Task: estimate the PET-MAD-S 1.6 (machine-learned potential) result for Cs2TiF6 (space group P-3m1, No. 164).
Answer: volume 18 Å³/atom
In the lab, it shows a volume of 18.59 Å³/atom (295 K, diffraction).

Task: estimate the PBEsol result for wurtzite AlSb (space group P63mc, No. 186) (+0.5% biaxial strain in the (11-20) plane).
Answer: volume 30 Å³/atom
When unstrained AlSb (F-43m) is measured, the volume is 28.86 Å³/atom (diffraction).

Q: What does rev-vdW-DF2 give for AlB5N4P2 (space group Cm) (at 4 GPa)?
A: The volume is 11 Å³/atom.

Task: estimate the SevenNet-l3i5 (machine-learned potential) result for TiMoCo4 (space group P-6m2, No. 187).
Answer: volume 12 Å³/atom

Q: What does vdW-DF-cx give for WO3 (space group Cmcm, No. 63) (+0.8% biaxial strain in the (010) plane)?
A: The volume is 14 Å³/atom.
Experimentally, unstrained WO3 (P21/c) has a volume of 13.24 Å³/atom (diffraction).

Q: What does bond-order (force field) give for wurtzite CdSe (+1.6% biaxial strain in the (0001) plane)?
A: The volume is 28 Å³/atom.
In the lab, unstrained CdSe (P63mc) shows a volume of 28.05 Å³/atom (diffraction).

Task: estimate the PET-OMat-S (machine-learned potential) result for Hf4VN3 (space group P63/mmc, No. 194).
Answer: volume 14 Å³/atom

Task: estimate the PET-OMAD-S (machine-learned potential) result for RuNi2Si6 (space group I4/mmm, No. 139) (at 4.5 GPa).
Answer: volume 13 Å³/atom